Computed values

At the PET-OMat-S (machine-learned potential) level, Ba2NiAs2 in I4/mmm shows a ΔEf of -0.63 eV atom⁻¹.
At the r2SCAN+D3(BJ) level, Zr2SnS6 in P-3m1 (-2.4% biaxial strain in the (0001) plane) shows a cell volume per atom of 21.9 Å^3/atom.
According to r²SCAN, Sc3BiN2 in P63/mmc (on the lattice of Sc3InN2) has a D(E) averaged from about 0.4 eV below to about 0.4 eV above EF of 0.376 states/eV per atom.
At the r2SCAN+rVV10 level, SnMoS₄ (tin molybdenum sulfide) in Cm (remark: without LO-TO splitting) shows a highest-frequency Γ mode without LO–TO splitting of 434 1/cm.
According to GGA-PBEsol, the Cr-Mn-Co compound CrMn₂Co in Fm-3m (+2.4% isotropic strain within the (110) plane) (remark: doubtful) has a D(E) averaged from about 0.2 eV below to about 0.2 eV above EF of 0.349 states/eV per atom, a Fermi-surface average of vF of 3.250 10⁵ m/s, a spin polarisation in the vicinity of the Fermi level of 23.49 %, a highest spin magnetic moment among all atomic sites of 2.472 μB, a magnetocrystalline anisotropy energy (positive for an easy axis) of -0.007 meV/atom and a Ku of -0.104 MJ/m³.
At the LDA level, the Sr-Mg-Ag compound SrMg₂Ag₄ in I4/mmm (remark: doubtful) shows a D(E) averaged from about 0.2 eV below to about 0.2 eV above EF of 0.332 states/eV per atom.
According to MACE-MPA-0 (machine-learned potential), PbCdSe₂ (lead cadmium selenide) in P3m1 has a lowest ω_opt(Γ) (< 0 if imaginary) of 13.37 1/cm.
According to rev-vdW-DF2, ordered HfS₀.₄Se₁.₂Te₀.₄ in P3m1 has a ΔEf of -1.31 eV atom⁻¹.
At the LDA level, In2AlN3 in P3m1 shows a conduction-band effective mass of 0.09 m_0.
According to GGA-PBEsol, Sc2CuAgO4 in P-6m2 has a calculated lowest direct bandgap of 2.314 eV.
At the PET-OMat-S (machine-learned potential) level, InAl2P3 in C2/m shows a cell volume per atom of 23.0 Å^3/atom.
According to HSE, the Mo-Ir-Rh-Cu compound Mo₄IrRhCu₂ in P4/mmm (-1.5% isotropic strain within the (001) plane) has a D(E) averaged from about 0.2 eV below to about 0.2 eV above EF of 0.695 states/eV per atom, a strain energy Es of 8.468 meV/atom and an average in-plane stress (tensile positive) of -7.140 GPa.
According to SOGGA, Sr₃Sc₂O₇ (strontium scandium oxide) in I4/mmm (+0.75% isotropic strain within the (001) plane) has a cell volume per atom of 14.4 Å^3/atom.
According to SevenNet-0 (machine-learned potential), LuBiK₂F₈ (lutetium bismuth potassium fluoride) in P4/mmm has a cell volume per atom of 15.8 Å^3/atom.
At the SevenNet-l3i5+D3(BJ) (machine-learned potential) level, C₄H₁₆Cl₄FeN₂ in P2₁/c (external pressure of 0.5 GPa) shows a cell volume per atom of 10.4 Å^3/atom. Experiment gives C4H16Cl4FeN2 (P21/c) at ambient pressure a volume of 11.92 Å³/atom (173 K, diffraction).
According to SevenNet-l3i5 (machine-learned potential), La₆TaO₁₂ (lanthanum tantalum oxide) in R-3 has a cell volume per atom of 16.3 Å^3/atom.